Calculated properties

## MgZnO2 (P-4m2), +1.2% biaxial strain in the (001) plane
GW (G0W0@PBE) results
calculated lowest direct band-gap energy E_dir: 3.567 eV
experimental value: MgZnO2 (alloy, P63mc): band gap 4.5 eV (film)

## GaN, constrained to the AlN lattice
PET-OMat-S (machine-learned potential) results
incompressibility: 260 GPa
experimental value: GaN (wurtzite, P63mc): bulk modulus 187 GPa (high-pressure X-ray diffraction)

## TaReSSe₃ (No. 156)
PBE+D3(BJ) results
atomic volume: 20 A^3/atom

## Y3Pd4 (R-3), at 2 GPa
MEAM (force field) results
atomic volume: 20 A^3/atom

## TiSSe (No. 156)
GGA-PBE results
calculated band gap: 0.0 eV

## BiIn₃O₆ (No. 146)
MACE-MPA-0 (machine-learned potential) results
second-order elastic constant C44: 52.12 GPa
Poisson's ratio from the Hill-averaged bulk and shear moduli: 0.330
polycrystalline longitudinal sound velocity: 5.100 km/s
vt (polycrystal): 2.567 km/s
Debye temperature from elastic wave velocities: 354.9 K

## BAlNP (Pmc21)
GGA-PBE results
Debye temperature from elastic wave velocities: 808.5 K

## CdI2-type MgI2 (P-3m1), +1.6% biaxial strain in the (0001) plane
r2SCAN+D3(BJ) results
strain-induced change in total energy: 3.210 meV per atom
half-trace of the in-plane stress tensor (compression negative): 0.911 GPa

## wurtzite LiCl, uniaxially strained by +0.8% along [0001]
PBE0 results
calculated lowest direct band-gap energy E_dir: 8.044 eV
experimental value: unstrained LiCl (Fm-3m): band gap 9.33 eV

## cubic Si₃N₄
r²SCAN results
remark: doubtful: it includes the strain energy of another functional's geometry
ΔE relative to P31c: 163.6 meV per atom

## TaSbO₅ (No. 6), (001) in-plane biaxial strain of -1.5%
SevenNet-l3i5 (machine-learned potential) results
remark: doubtful
strain-induced change in total energy: 7.919 meV per atom
half-trace of the in-plane stress tensor (compression negative): -5.702 GPa

## rhombohedral In₂O₃
SevenNet-0 (machine-learned potential) results
heat of formation: -1.6 eV per atom
experimental value: formation enthalpy -925.92 kJ/mol, or -1.9193 eV/atom (α, 298 K)